[r2SCAN] Hg2Zn4SeTe5 in P3m1, Sb substituting for Zn (site 1 of 4), 1 in 12 (remark: doubtful): substitution energy = 2.70 eV
[HSE06] ordered Cs0.2Rb0.8Br in I4/mmm, (0 0 1) surface, 17.3 Å slab: theoretical E_gap = 5.29 eV
[PBEsol] calcium fluoride in Fm-3m, (3 1 1) surface, 16.3 Å slab: ionisation energy = 7.37 eV [experimental value: CaF2 (Fm-3m): ionisation energy 11.96 eV (printed as work function, counted from valence band top)]
[GAM] Mn3IrSi in P2_13: electronic density of states near the Fermi level (within about 0.4 eV) = 0.875 states/eV per atom, spin polarisation in the vicinity of the Fermi level = -15.72 %, maximum site-projected spin moment = 3.141 μB [experimental value: ordered moment 2.92 μB (for Mn, 5 K, powder neutron diffraction)]
[r2SCAN+rVV10] VSeSH in Pm (remark: doubtful): electron band mass = 0.89 m₀
[MS-B86bl] PtAg5 in P4/mmm, neutral V_Pt, simulation box of 24 atoms: electronic density of states near the Fermi level (within about 0.4 eV) = 0.358 states/eV per atom
[r2SCAN+D3(BJ)] Ba2RuInO6 in Fm-3m, P_O, 1 in every 18 substituted (remark: not the ground state; doubtful: it includes the strain energy of another functional's geometry): substitution energy = 6.09 eV
[HSE06] magnesium indium selenide in I-42m, (1 0 1) surface, 10.3 Å slab: mean nearest-neighbour (NN) spacing = 2.524 Å, slab thickness between the outermost nuclei = 9.416 Å, shortest interatomic distance = 2.450 Å
[HSE06] Ba2IrAuGe in P4/nmm, (1 1 0) surface, 4.3 Å slab: theoretical E_gap = 0.00 eV
[HSE06] AuBiAs in P213, neutral Au-on-Bi antisite, 24-atom cell: electronic density of states near the Fermi level (within about 0.4 eV) = 0.389 states/eV per atom
[r2SCAN+rVV10] SnAsTe3 in R3m, atomically thin sheet, 2-layer slab: electronic density of states near the Fermi level (within about 0.2 eV) = 0.441 states/eV per atom
[r2SCAN] CoZn8 in P-62m: V/N = 13.7 Å³ per atom
[HSE06] 6H-ZnS in P63mc, Rh substituting for Zn (site 2 of 3), 1 in 18: theoretical widest band gap in the vicinity of the Fermi level = 1.788 eV, theoretical occupied-unoccupied gap = 1.788 eV, total spin moment per cell = 3 μB, maximum site-projected spin moment = 1.912 μB [experimental value: undoped ZnS (6H, P63mc): band gap 3.84 eV]
[r2SCAN] ordered AlAs0.75Sb0.25 in I2_12_12_1, neutral V_Sb, 32-atom supercell, referenced to the pure elements: defect formation energy = 3.73 eV
[PET-OMat-S (machine-learned potential)] La3FeGa3Ge2 in P-62m: V/N = 22.2 Å³ per atom
[PBEsol] Ta2RuPt in I4/mmm: electronic density of states near the Fermi level (within about 0.2 eV) = 0.673 states/eV per atom, Fermi velocity averaged over the Fermi surface = 5.697 10⁵ m/s, Voigt–Reuss–Hill shear modulus = 94.98 GPa, VRH Young's modulus = 255.2 GPa, C11 = 327.3 GPa, C12 = 263.8 GPa
[LDA] CaRhSi in P4/nmm, (1 0 0) surface, 14.3 Å slab: electronic density of states near the Fermi level (within about 0.2 eV) = 0.578 states/eV per atom
[PBEsol+DMFT] SrCoSeO6 in P312: largest long-lived d-shell local moment in the paramagnetic state = 0.977 μB, largest instantaneous d-shell magnetic moment = 1.537 μB
[r2SCAN] CaPtAl2 in R3m, Na substituting for Ca, 1 in 8: unit-cell edge length a = 4.317 Å, length of lattice vector c = 15.92 Å, ⟨d⟩ from the doped site to its 11 NNs = 3.263 Å, change in average atomic volume = -0.139 %
[SevenNet-l3i5 (machine-learned potential)] LaCoAl in P2_1/c: E_form = -0.42 eV/atom
[HSE06] ordered TaPtAl0.25In0.75 in P-43m: theoretical E_gap = 1.46 eV
[r2SCAN] ordered Cd0.5Zn0.5GeO3 in C2/c: E_form = -1.71 eV/atom
[HSE06] YScSb2 in R-3m, Ba_Y, 1 in every 7 substituted: electronic density of states near the Fermi level (within about 0.4 eV) = 0.136 states/eV per atom
[HSE06] BaZn5 in Cmcm, Ca_Ba, 1 in every 4 substituted: electronic density of states near the Fermi level (within about 0.4 eV) = 0.345 states/eV per atom